DFT results

cubic SrTiO3 [Pm-3m] | PBE | volume: 12 Å³/atom; vs lab value: volume 11.91 Å³/atom (diffraction)
In2Ge2O7 [Fd-3m], +1% biaxial strain in the (110) plane | PBE | volume: 11 Å³/atom; vs lab value: unstrained In2Ge2O7 (C2/m): volume 12.54 Å³/atom (diffraction)
ScAl$_2$ [Fd-3m], in the unit cell of ErAl$_2$ | PBE (remark: doubtful) | density of states within about 0.2 eV of the Fermi level: 0.633 states/eV per atom
SrZrFe4 [F-43m], no spin | PBE (remark: doubtful) | density of states within about 0.2 eV of the Fermi level: 2.255 states/eV per atom | energy relative to the ferromagnetic start: 278.9 meV per Fe atom
Pb$_2$TiSnO$_6$ [P4/mmm], at p = 4 GPa | PBEsol | lattice constant a: 5.605 Å | lattice constant c: 3.985 Å | density: 8.978 g/cm³ | mean distance to the nearest neighbour: 2.124 Å
lanthanum vanadite [Pm-3m] | PBEsol (remark: doubtful) | net moment: 0.1 μB/atom
InGa$_3$O$_6$ [R3], uniaxially strained by -1.5% along [0001] | PET-OMAD-S (machine-learned potential) | energy relative to the unstrained cell: 1.599 meV/atom | uniaxial stress, positive in tension: -3.307 GPa
Nb$_3$V$_2$CN$_4$ [Amm2] | PET-MAD-S 1.6 (machine-learned potential) (remark: without LO-TO splitting) | top optical phonon: 639 cm-1
ZrWTe$_8$ [P422], (001) biaxial strain, ε$_∥$ = +3.6%, ε$_⊥$ = 0 | PBEsol | energy relative to the unstrained cell: 21.14 meV/atom | mean in-plane stress, positive in tension: 2.972 GPa
tungsten tetraboride [Immm], (001)-plane biaxial strain: +1.5% | MACE-MPA-0 (machine-learned potential) (remark: without LO-TO splitting) | top optical phonon: 839 cm-1
orthorhombic Mg4SSeTe2 [Amm2, #38] | PBEsol | energy of formation: -1.0 eV/atom
BaSrRu$_2$O$_6$ [Imm2], at p = 20 GPa | r2SCAN | density of states within about 0.2 eV of the Fermi level: 0.232 states/eV per atom | spin polarisation near the Fermi level: -80.77 % | largest spin moment on one atom: 1.381 μB